Calculated properties

K4Mn2O5 (space group P21/c); PBE+U; mean atomic volume: 17.8 A^3/atom
ordered Mg0.2Zn0.8O (space group R3m), (10-10) biaxial strain, ε = +1%; DFT (PBEsol); mean atomic volume: 12.0 A^3/atom
zinc-blende CuCl (space group F-43m); PBEsol+D3(BJ); mean atomic volume: 18.0 A^3/atom; vs experimental value: volume = 19.90 Å³/atom (diffraction)
In2PBr (space group R3m); PET-OMAD-S+D3(BJ) (machine-learned potential); mean atomic volume: 29.9 A^3/atom
LiBiI4 (space group C2/m); MACE-MPA-0+D3(BJ) (machine-learned potential); mean atomic volume: 36.6 A^3/atom
WMoS2Se2 (space group Pm), +1% biaxial strain in the (001) plane; PET-OMAD-S+D3(BJ) (machine-learned potential); mean atomic volume: 17.9 A^3/atom
ordered ZnS0.5Se0.5 (space group P-4m2); DFT (PBE); mean atomic volume: 21.8 A^3/atom
BaAl2SnO6 (space group P4/mmm); MACE-MPA-0 (machine-learned potential); mean atomic volume: 11.3 A^3/atom